Simulation summary

| compound | symmetry | case | functional | calculated energy gap [eV] | expt. |
|---|---|---|---|---|---|
| monoclinic yttrium orthoniobate | #13 | (001) slab, 10.5 Å thin film | SCAN | 3.88 | bulk YNbO4 (monoclinic fergusonite, C2/c): band gap = 4.55 eV (powder, UV-vis diffuse reflectance) |